DFT results

## tantalum tungsten nitride TaWN₂ (space group P3m1), +2% strain applied along the [0001] axis
DFT (r2SCAN) results
volume: 12.5 Å³/atom

## mercury (space group P6/mmm)
MS2 results
volume: 23.8 Å³/atom
expt.: Hg (P21/c): volume 45.13 Å³/atom (diffraction)